Computed values

At the PBE level, tantalum pentoxide (Ta$_{2}$O$_{5}$) in Cmmm (+3% biaxial strain in the (001) plane, other dimensions held) (remark: doubtful) shows an electron effective mass of 0.43 electron masses.

At the PBE level, zirconium disulfide (ZrS$_{2}$) in Pca2$_{1}$ shows a hole mass (harmonic mean over directions) of 0.421 m_e.

At the PBE level, CoAl$_{3}$ in Pm-3m shows a density of states within about 0.2 eV of the Fermi level of 0.369 states/eV per atom.

According to PBEsol, Na$_{2}$Be$_{2}$O$_{3}$ in P2$_{1}$/c (+2.25% shear strain between [001] and [010]) has a mean distance to the nearest neighbour of 1.800 Å, a shortest distance from Na to its first shell of neighbours of 2.186 Å and a longest distance from Na to its first shell of neighbours of 2.317 Å.

According to vdW-DF2, a sheet of ZrReSe4 has a density of states within about 0.2 eV of the Fermi level of 0.368 states/eV per atom.

As measured, unstrained MgTe (β, wurtzite, P63mc) has a band gap of 3.49 eV (direct). At the PBEsol level, wurtzite MgTe in P63mc (-3% biaxial strain in the (10-10) plane) shows a calculated smallest direct gap of 2.264 eV.

As measured, SiP2 (Pa-3) has a volume of 15.36 Å³/atom (diffraction). At the rSCAN level, cubic silicon diphosphide shows a volume of 15.6 Å³ per atom.

According to PET-OMat-S (machine-learned potential), Ti$_{7}$CN$_{6}$ in R-3m (-2.4% uniaxial strain along [0001]) has an energy relative to the unstrained cell of 6.500 meV/atom and a uniaxial stress, positive in tension of -8.947 GPa.

According to PBEsol, Mg$_{2}$SSe in Cm has an electron effective mass of 0.22 electron masses.

According to PBE, Ca$_{3}$CdF$_{8}$ in Cmmm has a lattice constant a of 7.800 Å, a lattice constant b of 11.02 Å, a lattice constant c of 3.894 Å, a density of 3.816 g/cm³, a mean distance to the nearest neighbour of 2.385 Å and a shortest distance from Ca to its first shell of neighbours of 2.384 Å.

According to PBE+D3(BJ), AgHP$_{2}$O$_{6}$ in R32 has a formation energy of -0.78 eV per atom.

According to LDA, MgZn$_{3}$S$_{4}$ in Pmm2 (+3% biaxial strain in the (001) plane, other dimensions held) has a hole mass (harmonic mean over directions) of 0.448 m_e, an energy relative to the unstrained cell of 17.23 meV/atom and a mean in-plane stress, positive in tension of 4.362 GPa.

According to PBE, W$_{2}$GeSiO$_{8}$ in Pmmm has a formation energy of -1.83 eV per atom.

According to PBE, ZnCd$_{3}$S$_{4}$ in Amm2 (Imm2 order) has a calculated band gap of 1.12 eV.

At the MACE-MPA-0 (machine-learned potential) level, In2GaAlSb4 in P3m1 (remark: without LO-TO splitting) shows a highest zone-center phonon of 277 cm⁻¹.

In the lab, LuF3 (Pnma) shows an electronic permittivity of 2.453 (along c, 295 K, polarized infrared reflectance) and a refractive index of 1.525 (at 589 nm). At the PBE level, LuF3 in P-3m1 shows a lowest optical phonon at the zone centre (negative if imaginary) of 139.2 cm⁻¹, a mean electronic relative permittivity of 2.362, a long-wavelength refractive index (mean over directions) of 1.537 and a birefringence (extraordinary less ordinary index) of -0.003.

At the PET-MAD-S 1.6 (machine-learned potential) level, Al$_{2}$AsSb in P-4m2 shows a shear modulus (Hill average) of 33.06 GPa, a Young's modulus (Hill average) of 83.36 GPa, an elastic constant C11 of 106.7 GPa, an elastic constant C12 of 23.12 GPa, an elastic constant C13 of 43.39 GPa and an elastic constant C33 of 89.28 GPa.

According to PBE, CdZn$_{2}$O$_{3}$ in Cmc2$_{1}$ (+1% biaxial strain in the (001) plane) has a lattice constant a of 3.413 Å, a lattice constant b of 18.01 Å, a lattice constant c of 5.436 Å, a density of 5.788 g/cm³, a mean distance to the nearest neighbour of 2.041 Å and a shortest distance from O to its first shell of neighbours of 1.987 Å.

According to PBEsol, ScInN$_{2}$ in R-3m has a volume of 11.8 Å³ per atom.

At the r²SCAN+rVV10 level, WMo$_{3}$S$_{8}$ in Imm2 (remark: doubtful: it includes the strain energy of another functional's geometry) shows a formation energy of -1.03 eV per atom.

Experiment gives Pd (Fm-3m) at ambient pressure a volume of 14.71 Å³/atom (diffraction). At the PET-OMat-S (machine-learned potential) level, face-centered cubic palladium (at 4.5 GPa) shows a volume of 14.9 Å³ per atom.

According to TPSS, Ta3Mo2 in Fmmm (on the lattice of W3Mo2) has a density of states within about 0.2 eV of the Fermi level of 0.729 states/eV per atom.

According to PBE+D3(BJ), In$_{8}$Se$_{3}$S in P3m1 has a formation energy of -0.31 eV per atom.

At the AM05 level, AlVC$_{2}$ in P3m1 shows a density of states within about 0.4 eV of the Fermi level of 0.364 states/eV per atom and a largest spin moment on one atom of 0.019 μB.

At the HSE06@PBE level, SiGe in Cm (+1.5% uniaxial strain along [100]) (remark: doubtful: the step to a band edge, which was taken from another method's bands, may not hold here) shows a calculated smallest direct gap of 0.875 eV.

Experimentally, MnSi2O5 (C2/c) has a = 6.332, b = 8.161, c = 6.583 Å (single crystal, 293 K, single-crystal X-ray diffraction, on the paper's own axes). According to PBE+U, MnSi2O5 in C2/c has a lattice constant a of 6.480 Å, a lattice constant b of 8.226 Å, a lattice constant c of 6.677 Å and a β of the conventional cell of 115.0 °.

At the PBE0@PBE level, a freestanding sheet of ZnGeCl$_{6}$ shows an ionization energy of 9.21 eV.

According to mBJ, macedonite (lead titanate) (remark: doubtful) has an electron effective mass of 1.02 electron masses.

At the PBE level, Dy$_{3}$Mn$_{7}$BC in P6$_{3}$/mmc shows a formation energy of -0.09 eV per atom.

According to r2SCAN, VWO$_{5}$ in Pmc2$_{1}$ (remark: doubtful: it includes the strain energy of another functional's geometry) has a formation energy of -2.29 eV per atom.

At the LDA level, LiCaF$_{3}$ in Pm-3m shows a formation energy of -3.65 eV per atom.

According to PBE, AuSbO$_{2}$ in R-3m has a volume of 17.7 Å³ per atom.